At the optB88-vdW level, SrPd2GeP (I4mm) shows a calculated energy band gap of 0.00 eV.
At the HSE06 level, Mg2Cd2SeS3 (P1) shows a calculated energy band gap of 2.68 eV.
According to HSE06, pyrite-type MgO2 has a calculated energy band gap of 6.21 eV. Experimentally, MgO2 (Pa-3) has an optical gap of 4.41 eV (nanostructure, UV-Vis absorption).
At the OFR2 level, YZrO2 (P4/mmm) shows a calculated energy band gap of 0.00 eV.